Simulation summary

Na₂TaNbO₆ [R3, No. 146] by GGA-PBEsol => lattice parameter a 5.492 Å, lattice constant c 13.65 Å, ρ_calc 5.808 g/cc, average nearest-neighbour interatomic distance 2.020 Å
Fe₃NiP₄ [Pm, No. 6], +1.5% strain applied along the [100] axis by GGA-PBEsol => DOS within ~0.2 eV of EF 0.422 states/eV per atom, elastic strain energy 2.816 meV atom⁻¹, stress along the uniaxial loading direction (positive for tension) 5.443 GPa
TiSeTe [P-6m2] by rev-vdW-DF2 => DOS within ~0.2 eV of EF 0.604 states/eV per atom
Li₂PdH₄ [I4/mmm, No. 139], -1.5% biaxial strain parallel to (001) by r²SCAN => elastic strain energy 1.869 meV atom⁻¹, mean in-plane stress σ∥ (positive = tensile) -1.518 GPa
chromic oxide (Cr₂O₃) [R3̄c, No. 167], +2% biaxial strain parallel to (101̄0) by rigid-ion Morse (force field) => elastic strain energy 9.556 meV atom⁻¹, mean in-plane stress σ∥ (positive = tensile) 7.708 GPa
indium(I) iodide (InI), nanosheet by GGA-PBE => IP 4.88 eV
B2NP [R3m] by GGA-PBEsol => K0 223 GPa
zinc-blende silver(I) bromide by r²SCAN => V/N 30.5 Å³/atom; vs measured: AgBr (Fm-3m): volume 24.07 Å³/atom (diffraction)